First-principles data

Calculations on cubic CoFe12Ge3 in Pm-3m, No. 221 with WC yield an electronic DOS in a window of about ±0.4 eV centered on the Fermi energy of 1.065 states/eV per atom, a spin polarization near EF of -9.05 % and a maximum local spin moment of 2.378 μB. Calculations on cubic GeMnRhTi in F-43m, No. 216 with PBEsol+DMFT yield a largest screened d-shell local moment in the paramagnetic phase of 0.125 μB and a maximum instantaneous local moment of a d shell of 1.796 μB. Calculations on the (010) surface plane of monoclinic CaK2S4Sn2 in C2/m, No. 12 (8.1 Å film) with HSE06 hybrid DFT yield a theoretical direct gap Eg,dir of 1.956 eV. Calculations on the point defect Va_Te× (site 1 of 3) in monoclinic ordered MoReS2.5Te1.5 in Pm, No. 6 (48-atom cell) with r2SCAN meta-GGA (remark: doubtful: the cells may differ in a second way, such as a distortion that only some of them made, so their differences needn't come from the stated change) yield an electronic DOS in a window of about ±0.4 eV centered on the Fermi energy of 0.348 states/eV per atom. With HSE06 hybrid DFT, we obtain for the point defect Ti_Bi in monoclinic Bi2O12S3 in C2/c, No. 15 (1 in 4) (remark: doubtful: differences from other cells or methods may come from unequal k-meshes, smearings or other settings) a maximum local spin moment of 0.784 μB. Calculations on TiFeCoSn in F-43m with MACE-MPA-0 (machine-learned potential) yield a frequency of the lowest Γ-point optical mode (negative values denote imaginary frequencies) of 212.9 cm⁻¹. Calculations on the point defect O_i× in tetragonal AlNbO6Sr2 in I4/m, No. 87 (40-atom cell) with r2SCAN meta-GGA (remark: doubtful) yield a theoretical maximum gap around the Fermi energy of 3.442 eV and a theoretical E_gap (HOMO-LUMO) of 3.442 eV. Calculations on the (10-10) surface of Ca2SnTe3 in P-3m1 (11.6 Å film) with r2SCAN+SOC yield an ionization energy of 3.73 eV. With SevenNet-0 (machine-learned potential), we obtain for trigonal C3TaTi2 in P-3m1, No. 164 a ΔHf of -0.87 eV/atom. Calculations on the point defect Cd_Mg (8-fold site) in hexagonal Au3Mg5 in P63/mcm, No. 193 (1 in 20) with DFT-LDA (remark: doubtful: it includes the strain energy of another functional's geometry) yield a substitutional energy of 0.43 eV. Calculations on the (001) surface plane of monoclinic Ba2In2O5 in C2/m, No. 12 (5.9 Å film) with optB86b-vdW yield an electron affinity of 3.89 eV. In the lab, Fe3Ge (Pm-3m) shows an ordered moment of 2.2 μB (for Fe, magnetization and Mossbauer spectroscopy). With MS-B86bl, we obtain for L12 Fe3Ge an electronic DOS in a window of about ±0.4 eV centered on the Fermi energy of 0.634 states/eV per atom, a spin polarization near EF of -25.72 % and a maximum local spin moment of 2.250 μB. Calculations on the (0001) surface of Au3Ag in P63/mmc (9.6 Å film) with r2SCAN meta-GGA yield a theoretical band gap of 0.00 eV. Calculations on the (100) surface of RhSbO4 in I41md (9.8 Å film) with HISS+SOC (remark: doubtful) yield a theoretical direct gap Eg,dir of 1.642 eV. With MACE-MPA-0 (machine-learned potential), we obtain for Ag3Cu in R-3m a ΔHf of 0.06 eV/atom. With DFT (PBEsol), we obtain for the (010) surface plane of monoclinic ordered Ga0.5Al0.5P0.25Sb0.75 in Cm, No. 8 (4.2 Å film) an electron affinity of 3.76 eV. Calculations on the (11-20) surface plane of trigonal CMoV in P3m1, No. 156 (7.4 Å film) with DFT (PBEsol) yield a work function of 3.94 eV. Calculations on a sheet of MoTlOI4 in C2 (3 layers) with r2SCAN meta-GGA (remark: not the ground state) yield an ionization energy of 5.62 eV. With HSE06 hybrid DFT, we obtain for cubic Ge3Sc4 in I-43d, No. 220 a νH of 0.233. With HSE06 hybrid DFT, we obtain for Co8Ge3Si5 in R3 a theoretical E_gap (HOMO-LUMO) of 0.000 eV. Calculations on the point defect Se_Te× in orthorhombic Se3TaTeW in Imm2, No. 44 (24-atom cell, from the pure elements) with DFT-LDA (remark: doubtful: it includes the strain energy of another functional's geometry) yield a formation energy E_f of -0.63 eV. Calculations on the (100) surface plane of orthorhombic ordered In0.6Al0.4P0.4As0.6 in Imm2, No. 44 (6.2 Å film) with DFT (PBEsol) yield a theoretical direct gap Eg,dir of 0.725 eV. Calculations on the (110) surface of Pt4Ag5 in I4/mmm (12.0 Å film) with r2SCAN meta-GGA yield a surface energy of 1.70 J m⁻². With DFT (PBEsol), we obtain for the point defect C_i× in tetragonal Ba2MgPd4Sb3 in P-4m2, No. 115 (30-atom cell, from the pure elements) a formation energy E_f of 2.94 eV. With PET-MAD-S 1.6 (machine-learned potential), we obtain for Ca2Pd6Ga in C2/m an average volume per atom of 18.1 Å^3/atom. With r2SCAN meta-GGA, we obtain for the (0001) surface plane of rhombohedral Au2CuZn4 in R-3m, No. 166 (6.8 Å film) a surface energy of 1.00 J m⁻². Calculations on orthorhombic ordered ZrFe4Si0.5Ge1.5 in Amm2, No. 38 with HISS (remark: doubtful: the cell isn't fully relaxed) yield an average volume per atom of 15.0 Å^3/atom. With r2SCAN meta-GGA, we obtain for neutral antisite vanadium on the Ta sublattice in tetragonal Pt6TaV in P4/mmm, No. 123 (32-atom cell) an average outward relaxation of the first-neighbor shell around the defect of 0.013 Å and a maximum host-atom displacement of 0.022 Å. Calculations on the (11-20) surface of SrIrZn2 in R-3m (6.4 Å film) with DFT (PBEsol) (remark: doubtful: the cell's symmetry or starting geometry may have kept it from a lower structure) yield a surface energy of 1.21 J m⁻². With r2SCAN meta-GGA, we obtain for the (111) surface plane of cubic BCo6Ta2 in Fm-3m, No. 225 (16.9 Å film) an electronic DOS in a window of about ±0.2 eV centered on the Fermi energy of 0.459 states/eV per atom, a spin polarization near EF of -48.33 % and a maximum local spin moment of 1.192 μB. With SevenNet-0 (machine-learned potential), we obtain for Mg6Pt2Ag in P-3m1 a ΔHf of -0.49 eV/atom. With DFT (PBEsol), we obtain for monoclinic CaNi8Y3 in Cm, No. 8 an electronic DOS in a window of about ±0.4 eV centered on the Fermi energy of 0.780 states/eV per atom.